{"compound": "Y4Ga3Ge", "space_group": "Pmm2", "method": "DFT (r2SCAN)", "remark": "the magnetic order is undecided", "maximum on-site magnetic moment [Bohr magnetons]": 0.13, "net magnetization [T]": 0.08, "absolute spin polarisation at the Fermi level [%]": 4, "energetic preference for ferromagnetism over the lowest-lying alternative ordering [meV per magnetic atom]": 9}
{"compound": "CrTi3Te6", "space_group": "R-3", "method": "DFT (r2SCAN)", "maximum on-site magnetic moment [Bohr magnetons]": 3.61, "net magnetization [T]": 0.27, "absolute spin polarisation at the Fermi level [%]": 96, "energetic preference for ferromagnetism over the lowest-lying alternative ordering [meV per magnetic atom]": 15}
{"compound": "intermetallic Hf₂NbMn₃", "space_group": "No. 38", "method": "DFT (r2SCAN)", "remark": "the magnetic order is undecided", "maximum on-site magnetic moment [Bohr magnetons]": 3.26, "net magnetization [T]": 0.00, "absolute spin polarisation at the Fermi level [%]": 0.00}
{"compound": "dysprosium vanadium oxide (Dy₂VO₅)", "space_group": "No. 62", "method": "r²SCAN+U", "remark": "4f moments left out", "maximum on-site magnetic moment [Bohr magnetons]": 0.72, "net magnetization [T]": 0.00, "energetic preference for ferromagnetism over the lowest-lying alternative ordering [meV per magnetic atom]": -4}
{"compound": "intermetallic YMn₆Sn₆", "space_group": "No. 191", "method": "DFT (r2SCAN)", "remark": "the magnetic order is undecided", "maximum on-site magnetic moment [Bohr magnetons]": 3.73, "net magnetization [T]": 0.95, "absolute spin polarisation at the Fermi level [%]": 39, "energetic preference for ferromagnetism over the lowest-lying alternative ordering [meV per magnetic atom]": 0.0, "experimental value": "ordered moment 2.26 μB (single crystal, for Mn, 3 K, saturation magnetization per Mn)"}
{"compound": "potassium molybdenum oxide (K₃MoO₄)", "space_group": "No. 31", "method": "r²SCANh", "remark": "the magnetic order is undecided", "maximum on-site magnetic moment [Bohr magnetons]": 0.36, "net magnetization [T]": 0.00, "energetic preference for ferromagnetism over the lowest-lying alternative ordering [meV per magnetic atom]": 0.0}
{"compound": "barium yttrium nickel oxide (BaY₂NiO₅)", "space_group": "No. 71", "method": "r²SCAN+U", "maximum on-site magnetic moment [Bohr magnetons]": 1.61, "net magnetization [T]": 0.00, "energetic preference for ferromagnetism over the lowest-lying alternative ordering [meV per magnetic atom]": -57}
{"compound": "CuMg2IrO6", "space_group": "R3", "method": "DFT (r2SCAN)", "maximum on-site magnetic moment [Bohr magnetons]": 0.86, "net magnetization [T]": 0.00}
{"compound": "barium molybdenum oxide (Ba₃Mo₂O₇)", "space_group": "No. 139", "method": "hybrid DFT (HSE06)", "maximum on-site magnetic moment [Bohr magnetons]": 0.95, "net magnetization [T]": 0.00}
{"compound": "barium zinc oxide (Ba₃ZnO)", "space_group": "No. 221", "method": "DFT (r2SCAN)", "maximum on-site magnetic moment [Bohr magnetons]": 0.37, "net magnetization [T]": 0.00, "absolute spin polarisation at the Fermi level [%]": 0.00, "energetic preference for ferromagnetism over the lowest-lying alternative ordering [meV per magnetic atom]": -35}
{"compound": "lanthanum gold germanide (La₄Au₃Ge)", "space_group": "No. 25", "method": "DFT (r2SCAN)", "remark": "the magnetic order is undecided", "maximum on-site magnetic moment [Bohr magnetons]": 0.05, "net magnetization [T]": 0.02, "absolute spin polarisation at the Fermi level [%]": 2, "energetic preference for ferromagnetism over the lowest-lying alternative ordering [meV per magnetic atom]": 1}
{"compound": "Gd(CN2)F", "space_group": "Cmcm", "method": "DFT (r2SCAN)", "maximum on-site magnetic moment [Bohr magnetons]": 6.88, "net magnetization [T]": 0.00, "energetic preference for ferromagnetism over the lowest-lying alternative ordering [meV per magnetic atom]": -1}
{"compound": "olivine LiNiPO₄", "method": "r²SCAN+U", "maximum on-site magnetic moment [Bohr magnetons]": 1.73, "net magnetization [T]": 0.00, "energetic preference for ferromagnetism over the lowest-lying alternative ordering [meV per magnetic atom]": -8, "experimental value": "ordered moment 2.2 μB (for Ni, give or take 0.2, at 5 K, by neutron diffraction, on a single crystal)"}
{"compound": "Zr4CN", "space_group": "Imma", "method": "DFT (r2SCAN)", "remark": "the magnetic order is undecided", "maximum on-site magnetic moment [Bohr magnetons]": 0.04, "net magnetization [T]": 0.05, "absolute spin polarisation at the Fermi level [%]": 34, "energetic preference for ferromagnetism over the lowest-lying alternative ordering [meV per magnetic atom]": 4}
{"compound": "TiV2C", "space_group": "P4/nmm", "method": "DFT (r2SCAN)", "maximum on-site magnetic moment [Bohr magnetons]": 0.98, "net magnetization [T]": 0.00, "absolute spin polarisation at the Fermi level [%]": 0.00, "energetic preference for ferromagnetism over the lowest-lying alternative ordering [meV per magnetic atom]": -63}
{"compound": "intermetallic Ti₃Sn", "space_group": "No. 63", "method": "DFT (r2SCAN)", "maximum on-site magnetic moment [Bohr magnetons]": 0.91, "net magnetization [T]": 0.00, "absolute spin polarisation at the Fermi level [%]": 0.00, "energetic preference for ferromagnetism over the lowest-lying alternative ordering [meV per magnetic atom]": -33}
{"compound": "cesium lithium manganese oxide (Cs₂LiMnO₄)", "space_group": "No. 36", "method": "r²SCAN+U", "remark": "the magnetic order is undecided", "maximum on-site magnetic moment [Bohr magnetons]": 1.54, "net magnetization [T]": 0.00, "energetic preference for ferromagnetism over the lowest-lying alternative ordering [meV per magnetic atom]": 0.0}
{"compound": "erbium cobalt germanide (Er₂CoGe₂)", "space_group": "No. 12", "method": "DFT (r2SCAN)", "remark": "4f moments left out", "maximum on-site magnetic moment [Bohr magnetons]": 0.80, "net magnetization [T]": 0.00, "absolute spin polarisation at the Fermi level [%]": 0.00, "energetic preference for ferromagnetism over the lowest-lying alternative ordering [meV per magnetic atom]": -9}
{"compound": "scandium tantalum oxide (ScTa₂O₆)", "space_group": "No. 150", "method": "DFT (r2SCAN)", "maximum on-site magnetic moment [Bohr magnetons]": 0.21, "net magnetization [T]": 0.11, "absolute spin polarisation at the Fermi level [%]": 62, "energetic preference for ferromagnetism over the lowest-lying alternative ordering [meV per magnetic atom]": 5}
{"compound": "vanadium aluminum boride (VAlB₄)", "space_group": "No. 191", "method": "DFT (r2SCAN)", "maximum on-site magnetic moment [Bohr magnetons]": 0.66, "net magnetization [T]": 0.00, "absolute spin polarisation at the Fermi level [%]": 0.00, "energetic preference for ferromagnetism over the lowest-lying alternative ordering [meV per magnetic atom]": -20}
{"compound": "intermetallic Mn₅Co₆Ga", "space_group": "No. 65", "method": "DFT (r2SCAN)", "maximum on-site magnetic moment [Bohr magnetons]": 3.02, "net magnetization [T]": 1.70, "absolute spin polarisation at the Fermi level [%]": 86, "energetic preference for ferromagnetism over the lowest-lying alternative ordering [meV per magnetic atom]": 33}
{"compound": "Y3Mg2Cu3", "space_group": "Cmcm", "method": "DFT (r2SCAN)", "remark": "the magnetic order is undecided", "maximum on-site magnetic moment [Bohr magnetons]": 0.09, "net magnetization [T]": 0.03, "absolute spin polarisation at the Fermi level [%]": 6}
{"compound": "indium selenide (In₅Se₈)", "space_group": "No. 216", "method": "r²SCAN+rVV10", "remark": "the magnetic order is undecided", "maximum on-site magnetic moment [Bohr magnetons]": 0.07, "net magnetization [T]": 0.02, "absolute spin polarisation at the Fermi level [%]": 21}
{"compound": "nickel iron palladium oxide (Ni₂FePdO₆)", "space_group": "No. 146", "method": "r²SCAN+U", "remark": "the magnetic order is undecided", "maximum on-site magnetic moment [Bohr magnetons]": 3.92, "net magnetization [T]": 0.23, "absolute spin polarisation at the Fermi level [%]": 100, "energetic preference for ferromagnetism over the lowest-lying alternative ordering [meV per magnetic atom]": -23}